First-principles data

- C7Mo6W (space group P-6m2, No. 187): r2SCAN meta-GGA lattice constant a 2.915 Å, lattice constant c 19.77 Å, density 9.630 g/cm³, mean distance to the nearest neighbour 2.196 Å, shortest distance from C to its first shell of neighbours 2.195 Å, longest distance from C to its first shell of neighbours 2.200 Å
- NbO6Pb2Sc (space group Pmm2, No. 25), -1.5% biaxial strain in the (010) plane: B3LYP computed smallest direct gap 3.949 eV; vs observed: unstrained NbO6Pb2Sc (alloy, Pm-3m): band gap 3.2 eV (optical absorption edge)